DFT results

1. tetragonal CuZnCl4 in P-4m2: PBE+D3 average DOS within approximately ±0.2 eV of the Fermi level 0.451 states/eV per atom, spin polarization around the Fermi energy -93.75 %, largest local spin magnetic moment μ_spin 0.482 Bohr magnetons
2. Co7Pd3 in P3m1, -0.5% uniaxial strain along [1-100]: MEAM (force field) strain energy 0.218 meV per atom, stress along the uniaxial loading direction (positive for tension) -1.130 GPa
3. Hf2VSe6, sheet, +2.4% in-plane biaxial strain: DFT (PBEsol) workfunction 5.5 eV
4. Cr2Te3 in P-31c: DFT (PBEsol) lattice parameter along the a axis 6.762 Å, unit-cell edge length c 11.95 Å, calculated density 6.833 g/cm3, mean nearest-neighbour distance 2.683 Å, shortest Te–X distance (X in the first shell) 2.678 Å, first-shell Te bond distance (max.) 2.745 Å; vs experiment: a = 6.814, c = 12.073 Å (diffraction), density = 7 g/cm³